Q: What does DFT (PBE) give for Cs2RbI3 [P-3m1]?
A: The electron effective mass is 0.30 mₑ.

Q: What does GLLB-SC give for 2H-zinc sulphide?
A: The electron effective mass is 0.21 mₑ.
Experiment gives ZnS (P63mc) an electron mass of 0.28 m_e (experimental value quoted from Madelung's 1992 compilation).

Task: estimate the PW91 result for rock-salt NaCl [Fm-3m].
Answer: electron effective mass 0.40 mₑ

Task: estimate the DFT (PBEsol) result for zinc gallium selenide (ZnGa2Se4) [I-4] (cell parameters taken from ZnGa2S4).
Answer: electron effective mass 0.16 mₑ

Q: What does PBE+D3(BJ)+SOC give for cubic cadmium telluride?
A: The electron effective mass is 0.05 mₑ.
In the lab, it shows an electron mass of 0.11 m_e (298 K).

Q: What does PBE+U give for delafossite YCuO2 [R-3m]?
A: The electron effective mass is 0.66 mₑ.

Q: What does MS2 give for cubic cesium silver antimony chloride?
A: The electron effective mass is 0.36 mₑ.

Q: What does DFT (PBEsol) give for 3C-silicon carbide (-3% strain along the [001] axis, no transverse cell relaxation) (remark: doubtful: the result may have an error that comes from the set-up or the analysis)?
A: The electron effective mass is 0.29 mₑ.
Experiment gives unstrained SiC (zincblende, F-43m) an electron mass of 0.31 m_e.

Q: What does WC give for GaAl2P2Sb [I-4m2]?
A: The electron effective mass is 0.35 mₑ.

Q: What does rSCAN give for Y2AsPO8 [I-4m2]?
A: The electron effective mass is 0.65 mₑ.

Task: estimate the DFT (PBE) result for α-lithium antimonide.
Answer: electron effective mass 0.28 mₑ

Q: What does GLLB-SC give for CaAlSiH [P3m1]?
A: The electron effective mass is 0.38 mₑ.